HSEsol run on wurtzite zinc(II) oxide [#186] finished: calculated lowest direct bandgap = 2.403 eV [experiment: band gap = 3.3 eV (298 K)]
GGA-PBEsol run on Nb2AsP [Pc], (010) surface, 4.8 Å film finished: work function = 4.71 eV
GGA-PBEsol run on MgCd2O3 (11-20) [#156], 6.9 Å film finished: valence band maximum below the vacuum level = 5.71 eV
GGA-PBE run on tetragonal STO (100) [#140], 5.6 Å film finished: valence band maximum below the vacuum level = 5.45 eV [experiment: SrTiO3 (cubic perovskite, Pm-3m): ionisation energy = 7.5 eV ((001) face, photoelectron spectroscopy)]